First-principles data

Crystal; Symmetry; Case; Functional; Cell volume per atom [Å³/atom]; expt.
Fe₂CoPdNi₄; C2/m; +1.5% uniaxial strain along [010]; DFT-PBE; 11.8; -
AuGa2; P4/mmm; -; DFT-PBEsol; 18.1; AuGa2 (Fm-3m): volume 18.57 Å³/atom (diffraction)
Al₃As₂P; P3m1; -; PBE+D3; 22.3; -
Fe2InO4; R-3m; +3% biaxial strain in the (0001) plane; PET-OMat-S (machine-learned potential); 12.9; -
NaLiTaNbO₆; R3; -3% biaxial strain in the (11-20) plane; PET-OMAD-S (machine-learned potential); 10.9; -
Ni₄N; Pm3̄m; -; DFT-PBE; 10.4; -
Au; Fm3̄m; -; LAK; 19.3; volume 16.88 Å³/atom (293 K, diffraction)
Fe4Co3Ni; P4/mmm; -; DFT-PBE; 11.5; -
GaB₃N₂P₂; Pmm2; -; PBE+D3(BJ); 13.0; -
Ta2WMo3C6; Cm; +3% uniaxial strain along [001]; PET-OMat-S (machine-learned potential); 10.9; -
Sn2GeSe6; P-31m; -; MACE-MPA-0+D3(BJ) (machine-learned potential); 24.4; -
MgZn₄O₅; R3m; -; revPBE+D3(BJ); 12.1; -
KSrHfBiO₆; F4̄3m; +0.75% biaxial strain in the (001) plane; DFT-PBEsol; 14.3; -
MgGe₂TiO₅; P3m1; at 0.5 GPa; r2SCAN+rVV10; 13.8; -
CoPt3Cu2; P3m1; -; PET-OMat-S (machine-learned potential); 13.8; -
MgZn5Se6; R3; -; MACE-MPA-0 (machine-learned potential); 24.3; -